ordered In0.5Al0.5Sb [P6_3mc, #186] by mBEEF => near-Fermi-level density of states (DOS, window half-width ≈ 0.2 eV) 0.291 states/eV per atom
CoFeAl [I4mm] by r²SCAN-L => near-Fermi-level density of states (DOS, window half-width ≈ 0.2 eV) 0.602 states/eV per atom, average Fermi velocity 3.577 10⁵ m/s, spin polarization near the Fermi level -35.72 %, maximum spin magnetic moment on a single atom 2.287 Bohr magnetons
MoIr3Pt2 [C2/m, #12], lattice fixed to that of MoIr3Co2 by GGA-PBEsol => near-Fermi-level density of states (DOS, window half-width ≈ 0.2 eV) 0.744 states/eV per atom
YLuNi2In4 [Amm2, #38] by r²SCAN (remark: doubtful) => near-Fermi-level density of states (DOS, window half-width ≈ 0.2 eV) 0.415 states/eV per atom
ZrTaCrC [P-6m2, #187] by WC => near-Fermi-level density of states (DOS, window half-width ≈ 0.2 eV) 1.117 states/eV per atom, spin polarization near the Fermi level -1.41 %, maximum spin magnetic moment on a single atom 0.736 Bohr magnetons
HgSnSeTe [P3m1] by r²SCAN+rVV10 => near-Fermi-level density of states (DOS, window half-width ≈ 0.2 eV) 0.219 states/eV per atom
MnPtCoAl [F-43m, #216] by OFR2 => near-Fermi-level density of states (DOS, window half-width ≈ 0.2 eV) 0.205 states/eV per atom, average Fermi velocity 7.793 10⁵ m/s, spin polarization near the Fermi level 98.16 %, maximum spin magnetic moment on a single atom 3.459 Bohr magnetons
Sc5Ag4Al [P4/mmm, #123] by HSE (remark: doubtful: the average over energy may be far from the value at the Fermi level itself, and can even change the other way) => near-Fermi-level density of states (DOS, window half-width ≈ 0.2 eV) 0.530 states/eV per atom
NaAlSi [P4/nmm, #129], (001) biaxial strain, ε∥ = +2%, ε⊥ = 0 by GGA-PBEsol => near-Fermi-level density of states (DOS, window half-width ≈ 0.2 eV) 0.142 states/eV per atom, strain energy Es 5.092 meV atom⁻¹, mean in-plane stress (negative in compression) 2.189 GPa
Y2Mn3NiSi4 [P-4m2, #115] by r²SCAN => near-Fermi-level density of states (DOS, window half-width ≈ 0.2 eV) 0.438 states/eV per atom, spin polarization near the Fermi level 6.07 %, maximum spin magnetic moment on a single atom 3.368 Bohr magnetons
SrMg5Ga2 [Immm] by TM => near-Fermi-level density of states (DOS, window half-width ≈ 0.2 eV) 0.390 states/eV per atom
CaAg4P2 [R-3m, #166] by GGA-PBEsol => near-Fermi-level density of states (DOS, window half-width ≈ 0.2 eV) 0.114 states/eV per atom
TiC [P-6m2], on the lattice of MoC by HLE17 => near-Fermi-level density of states (DOS, window half-width ≈ 0.2 eV) 0.220 states/eV per atom
PdIn2F5 [P4/mmm, #123], (001) biaxial strain, ε∥ = +2%, ε⊥ = 0 by LAK => near-Fermi-level density of states (DOS, window half-width ≈ 0.2 eV) 0.067 states/eV per atom
MgPd6In [P4/mmm, #123] by r²SCAN+D3(BJ)-ATM => near-Fermi-level density of states (DOS, window half-width ≈ 0.2 eV) 0.894 states/eV per atom
Lu [P63/mmc], +1.5% uniaxial strain along [11-20] by r²SCAN+rVV10 => near-Fermi-level density of states (DOS, window half-width ≈ 0.2 eV) 1.643 states/eV per atom, average Fermi velocity 3.050 10⁵ m/s
SrNi2P2 [I4/mmm, #139] by rMS-RPBEl => near-Fermi-level density of states (DOS, window half-width ≈ 0.2 eV) 0.603 states/eV per atom
Cd4Bi2O [I4/mmm, #139] by r²SCAN+rVV10 => near-Fermi-level density of states (DOS, window half-width ≈ 0.2 eV) 0.263 states/eV per atom
Sc3RhNi2Ge3 [Amm2, #38] by GGA-PBEsol => near-Fermi-level density of states (DOS, window half-width ≈ 0.2 eV) 0.496 states/eV per atom
SrYZn2Ga2 [P-3m1] by GGA-PBEsol => near-Fermi-level density of states (DOS, window half-width ≈ 0.2 eV) 0.392 states/eV per atom
Zr4GeCdC2 [P-6m2, #187] by WC => near-Fermi-level density of states (DOS, window half-width ≈ 0.2 eV) 0.521 states/eV per atom
PtFe [R-3m] by r²SCAN+SOC => near-Fermi-level density of states (DOS, window half-width ≈ 0.2 eV) 0.793 states/eV per atom, maximum spin magnetic moment on a single atom 3.129 Bohr magnetons, largest magnitude of the atomic orbital moment μL 0.077 Bohr magnetons; vs experiment: PtFe (CuAuI type, P4/mmm): ordered moment = 2.8 μB (for Fe, 300 K, ordered, moment parallel to c, neutron diffraction)
Ir7Sn [Fm-3m, #225], +1.6% [110] uniaxial strain by r²SCAN => near-Fermi-level density of states (DOS, window half-width ≈ 0.2 eV) 0.754 states/eV per atom, strain energy Es 5.122 meV atom⁻¹, σ (uniaxial, tension positive) 6.855 GPa
ordered In0.25Ga0.75Te [R3m, #160] by rev-vdW-DF2 => near-Fermi-level density of states (DOS, window half-width ≈ 0.2 eV) 0.028 states/eV per atom
C15 ZrFe2 [Fd-3m] by WC => near-Fermi-level density of states (DOS, window half-width ≈ 0.2 eV) 0.935 states/eV per atom, spin polarization near the Fermi level -16.39 %, maximum spin magnetic moment on a single atom 1.687 Bohr magnetons; vs experiment: ordered moment = 2.11 μB (for Fe, leaving out a diffuse negative magnetisation, at 4.2 K, by polarised neutron diffraction, on a single crystal)
Mo3Al4 [I4/mmm, #139] by TASK => near-Fermi-level density of states (DOS, window half-width ≈ 0.2 eV) 0.598 states/eV per atom
Fe5PtCoNi3 [P4mm], +1.6% biaxial strain in the (001) plane by r²SCAN => near-Fermi-level density of states (DOS, window half-width ≈ 0.2 eV) 0.642 states/eV per atom, spin polarization near the Fermi level -61.93 %, maximum spin magnetic moment on a single atom 3.199 Bohr magnetons
LuPt2Al [Fm-3m, #225] by HSE12s => near-Fermi-level density of states (DOS, window half-width ≈ 0.2 eV) 0.346 states/eV per atom, average Fermi velocity 9.650 10⁵ m/s
Rh3IrAl4 [P4/mmm, #123], +1% (110) biaxial strain by GGA-PBEsol => near-Fermi-level density of states (DOS, window half-width ≈ 0.2 eV) 0.313 states/eV per atom, strain energy Es 3.238 meV atom⁻¹, mean in-plane stress (negative in compression) 3.870 GPa
Hf2FeSi2 [C2/m] by GGA-PBEsol => near-Fermi-level density of states (DOS, window half-width ≈ 0.2 eV) 0.502 states/eV per atom
Au6InSn [Cmmm, #65], +2.25% shear deformation between [100] and [010] by GGA-PBEsol => near-Fermi-level density of states (DOS, window half-width ≈ 0.2 eV) 0.361 states/eV per atom, strain energy Es 0.623 meV atom⁻¹, shear stress σs 0.502 GPa
Ti4SnC2Se [P-6m2, #187], at a pressure of 5 GPa by TM => near-Fermi-level density of states (DOS, window half-width ≈ 0.2 eV) 0.413 states/eV per atom